Computed values

Q: What does TM give for UFe2Si2 (space group I4/mmm) (+1.5% biaxial strain in the (001) plane)?
A: The net magnetic moment μ is 0.24 μB per atom.

Q: What does vdW-DF-C09 give for rhombohedral VMn3Te8 (space group R-3m)?
A: The net magnetic moment μ is 0.85 μB per atom.

Q: What does PBEsol+SOC give for hexagonal WCo3 (space group P-6m2)?
A: The net magnetic moment μ is 0.93 μB per atom.

Q: What does PBEsol give for monoclinic Fe5Co (space group P2/m)?
A: The net magnetic moment μ is 2.25 μB per atom.

Q: What does r2SCAN give for tetragonal FeSiAl (space group I4mm)?
A: The net magnetic moment μ is 0.33 μB per atom.

Q: What does HSE06 give for tetragonal Ruddlesden–Popper Ca3Mn2O7 (remark: not the ground state)?
A: The net magnetic moment μ is 0.50 μB per atom.

Task: estimate the HSE12 result for tetragonal Fe5Mn3 (space group I4/mmm) (remark: doubtful: it relaxed to a cell whose proportions differ from the given one's by over 8%).
Answer: net magnetic moment μ 3.51 μB per atom

Q: What does LDA give for monoclinic VPt2Se3Te3 (space group Cm)?
A: The net magnetic moment μ is 0.17 μB per atom.

Task: estimate the HSE06 result for orthorhombic MnFePtNi5 (space group Amm2) (uniaxial strain ε = +1% along [100]).
Answer: net magnetic moment μ 1.44 μB per atom

Q: What does MS-PBEl give for rhombohedral CoPd5 (space group R32) (P = 6 GPa)?
A: The net magnetic moment μ is 0.67 μB per atom.

Q: What does PBEsol give for tetragonal UCuAs2 (space group P4/nmm) (ε_biax = +1.5% in the (001) plane)?
A: The net magnetic moment μ is 0.52 μB per atom.
Experiment gives UCuAs2 (P4/nmm) a net moment of 0.318 μB/atom (by magnetic measurements, on a single crystal).

Task: estimate the r2SCAN result for rhombohedral Co2Ag2Cu3 (space group R3m) (P = 9 GPa).
Answer: net magnetic moment μ 0.52 μB per atom